First-principles data

Calculations on zirconium trisulfide (ZrS3) (space group P21/m) (-3% uniaxial deformation along [010]) with PET-OMat-S+D3(BJ) (machine-learned potential) (remark: without LO-TO splitting) yield a highest optical phonon frequency at Γ of 513 cm^-1. When unstrained ZrS3 (P21/m) is measured, the highest zone-centre phonon is 530 cm⁻¹ (Raman). With DFT-PBEsol, we obtain for Co3PdMn4 (space group Im-3m) a formation energy per atom of 0.09 eV atom⁻¹. Calculations on CoNiTe2O2 (space group P4mm) (-1.2% biaxial strain in the (001) plane) with PBEsol+SOC yield a density of electronic states g(E) within roughly 0.2 eV on either side of the Fermi level of 0.663 states/eV per atom, a maximum local spin moment of 0.460 Bohr magnetons and a maximum absolute local orbital moment of 0.067 Bohr magnetons. With PET-OMAD-S (machine-learned potential), we obtain for Al4N3P (space group P-43m) a Voigt–Reuss–Hill shear modulus of 72.46 GPa, a Hill-averaged Young's modulus of 188.5 GPa, a single-crystal elastic constant C11 of 217.6 GPa, a single-crystal elastic constant C12 of 127.6 GPa, a single-crystal elastic constant C44 of 99.72 GPa and a ν (Hill average) of 0.301. With WC, we obtain for indium bismuthide (InBi) (space group P4/nmm) (under biaxial strain of +2.4% in the (001) plane) an average band velocity magnitude at EF of 6.836 10⁵ m/s. Calculations on tin(II) bromide (SnBr2) (space group C2/m) (-0.75% uniaxial deformation along [100]) with rVV10 yield a strain energy Es of 0.061 meV atom⁻¹ and a σ (uniaxial, tension positive) of -0.078 GPa. Calculations on cubic diamond (carbon) (+1.2% uniaxial deformation along [111]) with rev-vdW-DF2 yield a strain energy Es of 2.913 meV atom⁻¹ and a σ (uniaxial, tension positive) of 13.44 GPa. With PBEsol+DMFT, we obtain for Zr3Ti3Al2Si (space group P-62m) (same cell size and shape as Zr3Ti3Sn2Si) a max. long-lived d moment (PM state) of 0.230 Bohr magnetons, a maximum short-time (τ = 0) d-shell moment of 1.646 Bohr magnetons and a ratio of the quasiparticle effective mass to the band mass of 1.126. With DFT-PBEsol, we obtain for ScInSb2Te6 (space group Imm2) a volume of 30.3 A^3/atom. Calculations on LuZnAsO (space group R-3m) with MGGAC yield a calculated minimum direct band gap of 1.098 eV. With GFN1-xTB (tight binding), we obtain for beta-Ga2O3 (space group C2/m) (-2% biaxial strain in the (001) plane) a volume of 10.9 A^3/atom. In experiments on unstrained Ga2O3 (C2/m), the volume is 10.44 Å³/atom (273 K, diffraction). Calculations on Sn2Pb2S3Se (space group Cm) with DFT-r2SCAN yield a max. Γ phonon freq. (computed cell) of 218.6 cm^-1. With DFT-HSE06, we obtain for Ti3WPd2 (space group Cmmm) (pressure: 4.5 GPa) a density of electronic states g(E) within roughly 0.2 eV on either side of the Fermi level of 0.706 states/eV per atom. With DFT-PBEsol, we obtain for NiAs-type SnCu a formation energy per atom of -0.07 eV atom⁻¹. With GFN1-xTB (tight binding), we obtain for Nb2S (space group P4/nmm) (+1% uniaxial strain along [110]) (remark: doubtful: it relaxed to a cell whose proportions differ from the given one's by over 8%) a density of electronic states g(E) within roughly 0.2 eV on either side of the Fermi level of 1.378 states/eV per atom, a strain energy Es of 1.065 meV atom⁻¹ and a σ (uniaxial, tension positive) of 1.469 GPa. Calculations on Ga2AlAs3 (space group I-4m2) with GLLB-SC yield a calculated E_gap of 1.60 eV. With rigid-ion Morse (force field), we obtain for spinel magnesium orthogermanate (pressure: 3 GPa) a volume of 10.2 A^3/atom. Experimentally, Mg2GeO4 (Fd-3m) at ambient pressure has a volume of 10.01 Å³/atom (diffraction). With DFT-HSE06, we obtain for VPd2Au (space group P4/mmm) a density of electronic states g(E) within roughly 0.2 eV on either side of the Fermi level of 0.696 states/eV per atom and an average band velocity magnitude at EF of 4.666 10⁵ m/s. Calculations on Hf3PbO8 (space group P-43m) with r2SCAN+SOC yield a volume of 11.3 A^3/atom. Calculations on HfZrMo2Si2 (space group Cm) with DFT-HSE06 yield a volume of 16.4 A^3/atom. With DFT-PBEsol, we obtain for ZrSi3C4 (space group P-4m2) (remark: without LO-TO splitting) a highest optical phonon frequency at Γ of 831 cm^-1. Calculations on SnPbGe2 (space group P3m1) with PET-OMat-S (machine-learned potential) (remark: without LO-TO splitting) yield a highest optical phonon frequency at Γ of 207 cm^-1. Calculations on Mg6RuIn2 (space group P-62m) with MS1 yield a volume of 20.9 A^3/atom. Calculations on NbWSbP (space group Imm2) with DFT-PBEsol (remark: without LO-TO splitting) yield a highest optical phonon frequency at Γ of 382 cm^-1. With DFT-PBEsol, we obtain for Ga7NAs6 (space group R3m) a formation energy per atom of -0.20 eV atom⁻¹. Calculations on SrInO3 (space group Pm-3m) with TPSS yield a volume of 14.6 A^3/atom. Calculations on NaScBi2O6 (space group R3) (under biaxial strain of +3% in the (0001) plane) with DFT-PBEsol (remark: doubtful) yield a mean high-frequency relative permittivity of 7.618 and a directionally averaged long-wavelength refractive index of 2.760. Calculations on stannite Cu2HgSnSe4 with DFT-r2SCAN yield a formation energy per atom of -0.33 eV atom⁻¹. With PBEsol0, we obtain for ScYO3 (space group R-3) (same cell size and shape as ScInO3) a calculated E_gap of 6.96 eV. In the lab, ScYO3 (amorphous) shows a band gap of 6.0 eV (film). Calculations on NaAgTe (space group P63/mmc) with DFT-HSE06 yield a density of 5.338 g/cc, a mean NN distance of 2.974 angstrom, a lattice parameter a of 4.759 angstrom, a lattice parameter c of 8.199 angstrom and a mean distance between the sodium site and the 12 closest atoms of 3.428 angstrom. Calculations on In5AlAs3Sb3 (space group P3m1) with DFT-PBEsol yield a single-crystal elastic constant C44 of 21.08 GPa, a ν (Hill average) of 0.297, a Vickers hardness (empirical model) of 3.548 GPa, a speed of sound (longitudinal, polycrystalline) of 3.873 km s⁻¹, a polycrystalline transverse sound velocity of 2.083 km s⁻¹ and a θD from elastic constants of 221.7 K. With DFT-PBEsol, we obtain for AuInS4 (space group C2/m) a density of 6.084 g/cc, a mean NN distance of 2.353 angstrom, a lattice parameter a of 11.46 angstrom, a cell parameter along the b axis of 3.690 angstrom, a lattice parameter c of 6.649 angstrom and a ∠(a, c) of the conventional cell of 121.3 degrees.